Computed values

NbP2 (C2/m), on the lattice of NbAs2 / DFT-PBE / computed band gap 0.00 eV
BGaP2 (P-4m2) / PBEsol on HSE06 bands + spin-orbit coupling (remark: doubtful) / electron mobility at 300 K (in the basal plane) 895.0 cm²/(V s) / hole mobility at 300 K (along c) 733.9 cm²/(V s)
WMoC (I-4m2) / DFT-PBEsol / elastic constant C33 526.1 GPa / elastic constant C44 161.6 GPa / Drude plasma energy (mean over directions) 4.748 eV / Drude plasma energy (in the basal plane) 4.897 eV / Drude plasma energy (along c) 4.434 eV / resistivity times mean free path, ρλ (mean over directions) 11.65 10⁻¹⁶ Ω m²
rocksalt MgSe / DFT-PBEsol / volume 20.2 Å³/atom
HfRuPdSi2 (I-4m2) / DFT-PBE / energy of formation -0.68 eV/atom
rock-salt NaF (Fm-3m) / DFT-PBEsol / shear modulus (Hill average) 32.20 GPa / Young's modulus (Hill average) 79.52 GPa / elastic constant C11 105.8 GPa / elastic constant C12 22.10 GPa / elastic constant C44 26.98 GPa / highest zone-centre vibration of the computed cell 285.1 cm⁻¹; vs lab value: shear modulus = 30.7 GPa, Young's modulus = 77 GPa (cubic, polycrystal, 293 K), C11 = 97 GPa (cubic, single crystal, 298 K), C12 = 21.05 GPa (300 K, ultrasonic pulse-echo), C44 = 28.8 GPa (rocksalt, low-temperature limit)
NaCl-type RbI / DFT-PBE (remark: without LO-TO splitting) / top optical phonon 65 cm-1; vs lab value: RbI (Fm-3m): highest zone-centre phonon = 76 cm⁻¹ (film, far-infrared transmission)
hcp Mg (P63/mmc) / DFT-PBEsol / volume 22.5 Å³/atom; vs lab value: volume = 23.79 Å³/atom (diffraction)
BAl2PAs2 (P3m1) / PBEsol+D3(BJ) / hole mass (harmonic mean over directions) 0.244 m_e
AlBN2 (P3m1), under uniaxial strain of -2.25% in the [1-100] direction / DFT-PBEsol / mean transverse strain 0.531 %
SrBr2 (Fm-3m), at the lattice parameters of SrCl2 / DFT-HSE06 / computed smallest direct gap 5.335 eV
ordered Ta0.75Nb0.25C (I4/mmm) / DFT-r2SCAN / computed band gap 0.00 eV
HfNbN2 (P-6m2) / DFT-r2SCAN (remark: doubtful) / phonon-limited resistivity at 300 K 52.3 μΩ cm
rocksalt LaS, (001)-plane biaxial strain: +3%, cell clamped out of plane / DFT-PBEsol / resistivity from phonons at 300 K (in the basal plane) 18.95 μΩ cm / resistivity from phonons at 300 K (along c) 15.42 μΩ cm / electron-phonon coupling constant λ 0.400 / electrons' mean free path at 300 K 6.875 nm; vs lab value: unstrained LaS (Fm-3m): resistivity = 25 μΩ cm (295 K)
rorisite (CaFCl) (P4/nmm) / HSEsol / computed band gap 7.13 eV
Rh (Fm-3m) / DFT (LDA) / density of states within about 0.2 eV of the Fermi level 1.219 states/eV per atom / mean Fermi velocity 6.417 10⁵ m/s / shear modulus (Hill average) 183.0 GPa / Young's modulus (Hill average) 461.0 GPa / elastic constant C11 504.0 GPa / elastic constant C12 228.0 GPa; vs lab value: shear modulus = 147 GPa (fcc), Young's modulus = 372 GPa (298 K), C11 = 412.6 GPa (single crystal, 300 K), C12 = 194 GPa (fcc, 300 K)